| Crystal | Space group | Case | Method | Remark | Result | expt. |
|---|---|---|---|---|---|---|
| Co3Mn2Ni3 | P-4m2, #115 | +2% uniaxial strain along [001] | MACE-MPA-0 (machine-learned potential) | - | volume 11.5 Å³ per atom | - |
| GeO4Ti | F-43m, #216 | at 3 GPa | BLYP | without LO-TO splitting | highest zone-center phonon frequency 1021 cm⁻¹ | - |
| CeLaNiO4 | I4mm, #107 | +1.5% biaxial strain in the (001) plane | PET-OMat-S (machine-learned potential) | doubtful: it relaxed to a cell whose proportions differ from the given one's by over 8% | volume 13.8 Å³ per atom | - |
| A-type Lu2O3 | - | - | LAK | - | calculated band gap 4.92 eV | Lu2O3 (cubic, Ia-3): band gap 5.8 eV |
| InN8Sc7 | P2/m, #10 | -3% biaxial strain in the (001) plane | DFT (PBE) | doubtful: the gap is so narrow that the bands may be inverted | mean electron effective mass 0.24 electron masses | - |
| O6ScTi2Y | R32, #155 | at 4.5 GPa | DFT (PBEsol) | - | volume 10.7 Å³ per atom | - |
| AlB3N4 | Pmm2, #25 | - | PBE+D3(BJ) | - | calculated smallest direct gap 2.812 eV | - |
| HgS4Se4Zn7 | Pm, #6 | - | DFT (PBE) | - | shortest distance from Se to its first shell of neighbours 2.462 Å; longest distance from Se to its first shell of neighbours 2.654 Å | - |
| tetragonal BaO3Ti | - | -0.8% uniaxial strain along [001] | DFT (PBE) | doubtful | hole mass (harmonic mean over directions) 1.226 m_e | - |
| Ge2S2SeTe | - | free-standing 2D crystal, -1.6% biaxial strain in its plane | DFT (LDA) | doubtful | work function 4.92 eV | - |
| S4SnZr | P2/m, #10 | - | PET-OMAD-S+D3(BJ) (machine-learned potential) | - | formation energy -1.08 eV per atom | - |
| Cd2HgTe3 | C222, #21 | - | DFT (PBE) | - | density 6.137 g/cm³; mean distance to the nearest neighbour 2.869 Å; lattice constant a 6.632 Å; lattice constant b 19.89 Å; lattice constant c 6.631 Å | - |
| Mg3SeTe2 | Imm2 | +2.25% biaxial strain in the (010) plane | CHGNet 0.3.0 (machine-learned potential) | without LO-TO splitting | highest zone-center phonon frequency 223 cm⁻¹ | - |
| Hf5Zr3N8 | Cm | -1% uniaxial strain along [010] | DFT (PBEsol) | doubtful | energy relative to the unstrained cell 1.396 meV/atom | - |
| InGa2PAs2 | P3m1 | +3% uniaxial strain along [11-20] | GFN1-xTB (tight binding) | - | lowest optical phonon at the zone centre (negative if imaginary) 31.36 cm⁻¹ | - |
| Ir3Si3VZr2 | Amm2, #38 | - | RPBE | - | density of states within about 0.2 eV of the Fermi level 0.542 states/eV per atom; spin polarisation near the Fermi level 9.61 %; largest spin moment on one atom 1.307 μB | - |
| B4GaN5 | R3m, #160 | +1% biaxial strain in the (10-10) plane | r²SCAN+rVV10 | - | hole mass (harmonic mean over directions) 0.885 m_e | - |
| Cd6ZnSTe6 | Cm | +0.5% biaxial strain in the (100) plane | HSE06@PBE | - | calculated smallest direct gap 1.411 eV | - |
| 4H-SiC | P63mc | -2.4% uniaxial strain along [0001] | revPBE | - | volume 10.5 Å³ per atom | unstrained SiC (R3m): volume 10.34 Å³/atom (diffraction) |
| Ir5Sn7 | I4mm, #107 | - | DFT (PBE) | - | volume 20.5 Å³ per atom | - |
| Ge2SiSn3 | Imm2, #44 | -2% biaxial strain in the (001) plane | GFN1-xTB (tight binding) | - | volume 27.8 Å³ per atom | - |
| beta-MoTe2 | - | +0.5% uniaxial strain along [010] | DFT (LDA) | - | density of states within about 0.4 eV of the Fermi level 0.367 states/eV per atom | - |
| GaIn5SSe5 | P3m1, #156 | +3% uniaxial strain along [1-100], other dimensions held | r²SCAN+D3(BJ) | - | calculated band gap 0.43 eV | - |
| CuAuTe | Cmcm | - | DFT (PBEsol) | - | density of states within about 0.2 eV of the Fermi level 0.270 states/eV per atom | - |
| GaNi6Sn | P-6m2, #187 | +1.2% biaxial strain in the (0001) plane | DFT (PBE) | - | energy relative to the unstrained cell 2.835 meV/atom; mean in-plane stress, positive in tension 3.453 GPa | - |
| C6PbSi5 | P3m1, #156 | -2.4% biaxial strain in the (0001) plane | DFT (LDA) | - | energy relative to the unstrained cell 22.55 meV/atom; mean in-plane stress, positive in tension -14.17 GPa | - |
| body-centered cubic Ta | - | - | revPBE | - | volume 18.5 Å³ per atom | volume 18.01 Å³/atom (diffraction) |
| PbRuO3 | Pm-3m | - | DFT (r2SCAN) | - | density of states within about 0.2 eV of the Fermi level 0.275 states/eV per atom; spin polarisation near the Fermi level -52.61 %; largest spin moment on one atom 1.172 μB | - |
| CuAu-ordered AsGa2Sb | P-4m2, #115 | - | DFT (PBEsol) | - | density 5.451 g/cm³; mean distance to the nearest neighbour 2.524 Å; lattice constant a 4.167 Å; lattice constant c 5.896 Å; mean distance from the Sb site to its 4 nearest neighbours 2.613 Å | - |
| Al3GaO6 | R3, #146 | +3% shear strain between [11-20] and [1-100] | MACE-MPA-0 (machine-learned potential) | - | energy relative to the unstrained cell 3.361 meV/atom; shear stress 3.976 GPa | - |
| Y2Sc3N5 | C2/m | -0.8% uniaxial strain along [100] | MACE-MPA-0 (machine-learned potential) | - | energy relative to the unstrained cell 0.947 meV/atom; uniaxial stress, positive in tension -2.923 GPa | - |
| orthorhombic tridymite (O2Si) | C2221, #20 | -1% uniaxial strain along [100] | PBE0@PBE | - | calculated smallest direct gap 8.149 eV | unstrained O2Si (P42/mnm): optical gap 8.75 eV (single crystal, 290 K, optical absorption threshold) |